First-principles data

NiCu4 in No. 84 (pressurized to 12 GPa) was studied in GGA-PBEsol, where its calculated bandgap equals 0.00 eV. As measured, Cu0.8Ni0.2 (alloy) at ambient pressure has a band gap of 0 eV (metallic, no gap).
Within optB88-vdW, In2Sb2B3N7 in Imm2 (on the lattice of In2Al2B3N7) is found to have a calculated bandgap of 0.00 eV.
CaCu4In2Sn in R-3m (on the lattice of CaPd4In2Sn) was studied in HSE03, where its calculated bandgap equals 0.00 eV.
Rh8Cu in I4/mmm (at 4 GPa) was studied in vdW-DF2, where its calculated bandgap equals 0.00 eV.
ScCoGeC in No. 26 was studied in HSE06 hybrid DFT, where its calculated bandgap equals 0.00 eV.
Ta2Pb in No. 139 was studied in r2SCAN+SOC, where its calculated bandgap equals 0.00 eV.
HfTi5Sn4 in P4/m (+0.75% biaxial strain in the (001) plane) was studied in r2SCAN meta-GGA, where its calculated bandgap equals 0.00 eV.
Within rSCAN, NbRh2 in No. 227 is found to have a calculated bandgap of 0.00 eV.
Pb2CdSnSe4 in No. 166 was studied in r2SCAN meta-GGA, where its calculated bandgap equals 0.49 eV.
Within DSH, NaBaAgHfS4 in I-4 is found to have a calculated bandgap of 3.59 eV.
hcp In was studied in DFT-LDA, where its calculated bandgap equals 0.00 eV. Measurements on In (I4/mmm) find a band gap of 0 eV (a metal, no gap).
Fe5Pt2PdNi2 in No. 123 was studied in MS-B86bl, where its calculated bandgap equals 0.00 eV.
ordered Co3Al0.5Ga0.5 in No. 123 was studied in PBEsol+DMFT, where its calculated bandgap equals 0.00 eV.
Within TASK, BaPd2S4 in P21/m (+1.6% biaxial strain in the (001) plane) is found to have a calculated bandgap of 1.32 eV.
Within TPSS, Ga2SiO in No. 122 is found to have a calculated bandgap of 0.00 eV.
Within DFT-LDA, Mg3S2Se in No. 44 is found to have a calculated bandgap of 2.81 eV.
rutile SnO2 in No. 136 ((100) biaxial strain, ε∥ = +3%, ε⊥ = 0) was studied in HSE06 hybrid DFT, where its calculated bandgap equals 2.18 eV. As measured, unstrained SnO2 (P42/mnm) has a band gap of 3.5 eV (approximate).
Zn3Pb5Se4Te4 in Cm (on the lattice of Zn3Hg5Se4Te4) was studied in DFT-LDA, where its calculated bandgap equals 0.29 eV.
Within r2SCAN meta-GGA, Pb3Cd2S5 in No. 139 ((100) biaxial strain, ε = -1.5%) is found to have a calculated bandgap of 0.76 eV.
Mg2CuGaSe4 in No. 39 was studied in HSE06 hybrid DFT, where its calculated bandgap equals 1.83 eV.
Within TPSSh, ordered KIn0.5Ga0.5Sb in No. 8 is found to have a calculated bandgap of 0.36 eV.
Within GW (G0W0 from r2SCAN), Al2BAs3 in No. 44 ([001]–[100] shear strain: +1.5%) is found to have a calculated bandgap of 1.49 eV.
Within r2SCAN meta-GGA, NbW3Mo in No. 42 (uniaxial strain ∥ [010]: +1%) is found to have a calculated bandgap of 0.00 eV.
Within HSE06 hybrid DFT, BaCuAs in No. 109 is found to have a calculated bandgap of 0.70 eV.
Al7P2As3Bi2 in No. 160 was studied in r2SCAN meta-GGA (remark: doubtful: the gap is so narrow that the bands may be crossed or inverted), where its calculated bandgap equals 0.04 eV.
V4CrMn in P4/mmm (+2.4% biaxial strain in the (100) plane, other dimensions held) was studied in HSE06 hybrid DFT, where its calculated bandgap equals 0.00 eV.
chalcopyrite CuGaSe2 ([110]–[001] shear strain: +2.4%) was studied in HSE06 hybrid DFT, where its calculated bandgap equals 1.36 eV. Measurements on unstrained CuGaSe2 (chalcopyrite, I-42d) find a band gap of 1.7 eV (298 K).
AgZnGaSe3 in No. 8 was studied in HSE06 hybrid DFT, where its calculated bandgap equals 1.06 eV.
Within r2SCAN meta-GGA, NaInSb in No. 1 is found to have a calculated bandgap of 0.16 eV.
A15 Mo3Ir was studied in HSE06 hybrid DFT, where its calculated bandgap equals 0.00 eV. As measured, Mo3Ir (Pm-3n) has a band gap of 0 eV (a metal, no gap).
cotunnite-type PbBr2 in Pnma was studied in DD-RSH-CAM, where its calculated bandgap equals 4.58 eV. As measured, it has a band gap of 4.1 eV (8 K, two-photon excitation spectroscopy).
Within DFT-LDA, ZrVS3Se in Pm (+1.5% uniaxial strain along [010]) is found to have a calculated bandgap of 0.00 eV.